Simulation summary

orthorhombic MnSrCO2 (Pmmm, no. 47), +1% strain applied along the [100] axis | PET-OMat-S (machine-learned potential) | volume: 12.6 Å³/atom
trigonal TlAuAsCl (P3m1, no. 156), under an applied pressure of 4 GPa | optB88-vdW | computed band gap: 0.00 eV
tetragonal Li2PbIn intermetallic (P4/mmm, no. 123) | GGA-PBE | elastic constant C44: 21.65 GPa | Poisson's ratio (Hill average): 0.289 | longitudinal speed of sound in a polycrystal: 2.807 km/s | transverse speed of sound in a polycrystal: 1.529 km/s | elastic Debye temperature: 181.7 K
HfSiO4 (F-43m), -1% biaxial strain in the (111) plane | GGA-PBE | lattice constant a: 8.223 Å | density: 3.233 g/cm³ | mean distance to the nearest neighbour: 1.679 Å | shortest distance from O to its first shell of neighbours: 1.629 Å | longest distance from O to its first shell of neighbours: 1.631 Å | strain normal to the (111) plane: 1.210 % [experimental value: unstrained HfSiO4 (tetragonal, I41/amd): density 7 g/cm³ (298 K)]
tetragonal zinc tin antimonide (I-42d, no. 122), +0.8% strain applied along the [001] axis | GGA-PBEsol | lattice constant a: 6.260 Å | lattice constant c: 12.72 Å | density: 5.697 g/cm³ | mean distance to the nearest neighbour: 2.678 Å | shortest distance from Zn to its first shell of neighbours: 2.628 Å | longest distance from Zn to its first shell of neighbours: 2.628 Å [experimental value: unstrained ZnSnSb2 (chalcopyrite, I-42d): a = 6.273, c = 12.546 Å (298 K), density 5.752 g/cm³ (X-ray)]
tetragonal cesium silver fluoride (CsAgF3) (I4/mcm, no. 140), biaxially strained by -3.6% in the (100) plane | rSCAN | computed band gap: 0.00 eV
tetragonal Ge2Si (I-4m2, no. 119), +2% (110) biaxial strain, out-of-plane dimension fixed | LDA | hole mass (harmonic mean over directions): 0.073 m_e | energy relative to the unstrained cell: 9.627 meV/atom | mean in-plane stress, positive in tension: 3.425 GPa
tetragonal copper(I) sulfide (P4_32_12, no. 96), +1% strain applied along the [110] axis | r²SCAN+D3(BJ)-ATM | volume: 14.4 Å³/atom [experimental value: unstrained Cu2S (P43212): volume 15.02 Å³/atom (diffraction)]
molybdenum | PBE+SOC | volume: 15.9 Å³/atom [experimental value: volume 15.59 Å³/atom (diffraction)]
cubic TiMo intermetallic (Pm-3m, no. 221) | optB88-vdW | density of states within about 0.2 eV of the Fermi level: 1.753 states/eV per atom | mean Fermi velocity: 4.067 10⁵ m/s | energy relative to the Cmmm structure: 43.48 meV/atom
germanium | GFN1-xTB (tight binding) | bulk modulus: 69 GPa [experimental value: bulk modulus 77.2 GPa (isothermal)]
rock salt zinc oxide, +1% strain applied along the [110] axis | rigid-ion Morse (force field) (remark: without LO-TO splitting) | highest zone-center phonon: 345 cm-1 [experimental value: ZnO (P63mc): highest zone-centre phonon 552 cm⁻¹ (the silent B1 mode, at 10 K, by inelastic neutron scattering, on a single crystal)]
orthorhombic AlB2N3 (Imm2, no. 44), applied [010]–[001] shear of +0.75% | GW (G0W0 from PBEsol) | computed band gap: 4.51 eV
ThCr2Si2-type Pd2BaAs2, +3.6% (001) biaxial strain, out-of-plane dimension fixed | GGA-PBEsol | density of states within about 0.2 eV of the Fermi level: 0.460 states/eV per atom | energy relative to the unstrained cell: 28.59 meV/atom | mean in-plane stress, positive in tension: 5.901 GPa
rhombohedral scandium indium nitride (ScInN2) (R-3m, no. 166), biaxially strained by -1.2% in the (0001) plane | LDA | volume: 11.5 Å³/atom
orthorhombic lead cadmium selenide (PbCd4Se5) (Imm2, no. 44) | HSE06@PBE | computed smallest direct gap: 1.949 eV
hexagonal vanadium molybdenum nitride (VMo2N3) (P6_3/mmc, no. 194) | GGA-PBE | formation energy: -0.84 eV/atom
nickel | LDA | density of states within about 0.2 eV of the Fermi level: 1.596 states/eV per atom | mean Fermi velocity: 2.999 10⁵ m/s | spin polarisation near the Fermi level: -79.77 % | largest spin moment on one atom: 0.633 μB [experimental value: ordered moment 0.6 μB (fcc, for Ni, 0 K, neutron diffraction)]
tetragonal magnesium tin oxide (MgSnO2) (P4mm, no. 99) | PBE+D3(BJ) | volume: 17.1 Å³/atom
trigonal Mg3Si2GeN6 (P31m, no. 157) | r²SCAN (remark: doubtful) | hole mass (harmonic mean over directions): 1.000 m_e
rhombohedral GaInSeTe (R3m, no. 160), +2.4% (0001) biaxial strain, out-of-plane dimension fixed | RPBE+D3 | energy relative to the unstrained cell: 8.382 meV/atom | mean in-plane stress, positive in tension: 1.843 GPa
hexagonal lithium cobalt phosphide (LiCo6P4) (P-6m2, no. 187), biaxially strained by -3% in the (11-20) plane | LDA | density of states within about 0.4 eV of the Fermi level: 0.577 states/eV per atom
tetragonal HfVCN (I-4m2, no. 119) | r²SCAN | density: 10.00 g/cm³ | mean distance to the nearest neighbour: 2.135 Å | lattice constant a: 4.387 Å | lattice constant c: 8.813 Å | mean distance from the V site to its 6 nearest neighbours: 2.201 Å
orthorhombic AgCuAl4 intermetallic (Cmmm, no. 65) | PET-OMat-S (machine-learned potential) | lowest optical phonon at the zone centre (negative if imaginary): 56.82 cm⁻¹